Computed values

When Mg3NiO4 in Pm-3m is calculated with LDA+U (remark: not the ground state; doubtful), the largest single-site spin moment (m_max) is 1.777 μ_B. When BiMnO3 (bismuth manganite) in R3 is calculated with DFT (r2SCAN) (remark: not the ground state), the largest single-site spin moment (m_max) is 3.959 μ_B. In experiments on BiMnO3 (monoclinic perovskite, C2), the ordered moment is 3.2 μB (for Mn, 20 K, neutron powder diffraction). When NaNiO2 in P21/c (+3% biaxial strain in the (001) plane, other dimensions held) is calculated with DFT-PBEsol, the largest single-site spin moment (m_max) is 0.703 μ_B, the E_strain is 12.96 meV atom⁻¹ and the mean biaxial stress (tension positive) is 7.038 GPa. As measured, unstrained NaNiO2 (monoclinic Jahn-Teller distorted layered structure, C2/m) has an ordered moment of 1 μB (powder, for Ni, neutron diffraction). When Zr18FeCo4Si4 in Pm is calculated with DFT-PBE, the largest single-site spin moment (m_max) is 1.560 μ_B. When VAsH in Cmmm is calculated with DFT (r2SCAN) (remark: not the ground state; doubtful: differences from other cells or methods may come from unequal k-meshes, smearings or other settings), the largest single-site spin moment (m_max) is 1.303 μ_B. When MnPbSTe in R3m is calculated with DFT (r2SCAN) (remark: not the ground state), the largest single-site spin moment (m_max) is 4.432 μ_B. We ran DFT-PBE on Cr3ReSi4 in R3 (remark: doubtful) and found that its largest single-site spin moment (m_max) is 0.885 μ_B. We ran DFT-PBE on CaMnN2 in P6_3/mmc (opposite spins on successive (10-10) layers) and found that its largest single-site spin moment (m_max) is 2.662 μ_B and its total energy relative to the ferromagnetically initialized calculation is -12.71 meV per Mn atom. We ran DFT (r2SCAN) on Ni3SeO6 in R3 (remark: not the ground state) and found that its largest single-site spin moment (m_max) is 1.645 μ_B. When Y2MnSe4 in Fd-3m is calculated with revPBE, the largest single-site spin moment (m_max) is 4.210 μ_B. When Mg2V3FeO8 in C2/m is calculated with PBE+U, the largest single-site spin moment (m_max) is 4.280 μ_B. We ran PBE+U on CaNiSi2O6 in C2/c and found that its largest single-site spin moment (m_max) is 1.761 μ_B. When La2FeAlO6 in Fm-3m is calculated with PBEsol+U, the largest single-site spin moment (m_max) is 4.272 μ_B. When R-phase bismuth ferrite is calculated with DFT (r2SCAN), the largest single-site spin moment (m_max) is 3.973 μ_B. In the lab, BiFeO3 (R3c) shows an ordered moment of 4.11 μB (rhombohedrally distorted perovskite, single crystal, for Fe). We ran DFT (r2SCAN) on YCrF7 in P21 and found that its largest single-site spin moment (m_max) is 1.980 μ_B. We ran PBE+U on La4AgMnO8 in Cmmm and found that its largest single-site spin moment (m_max) is 3.860 μ_B.